Computed values

According to PET-OMAD-S+D3(BJ) (machine-learned potential), C$_{6}$H$_{7}$NO$_{3}$ [P2$_{1}$/m, no. 11] (under 3 GPa pressure) has a mean atomic volume of 7.7 Å³/atom. As measured, C6H7NO3 (P21/m) at ambient pressure has a volume of 9.54 Å³/atom (200 K, diffraction).

According to PBEsol, Au2InSn2 [P63/mmc] has an E$_{f}$ of -0.21 eV per atom.

At the MS2 level, CuAu-ordered CuInS$_{2}$ [P-4m2, no. 115] (uniaxial [110] strain of +0.5%) shows a mean atomic volume of 21.3 Å³/atom. When unstrained CuInS2 (I-42d) is measured, the volume is 21.20 Å³/atom (diffraction).

At the r2SCAN+D3(BJ) level, Ga$_{2}$Sb$_{2}$Se$_{3}$Te$_{3}$ [P2/m, no. 10] shows a density of states N(E) averaged over approximately E$_{F}$ ± 0.2 eV of 0.399 states/eV per atom, a shear modulus (VRH average) of 15.84 GPa, a Hill-averaged Young's modulus of 40.98 GPa and an isotropic Poisson ratio (VRH) of 0.294.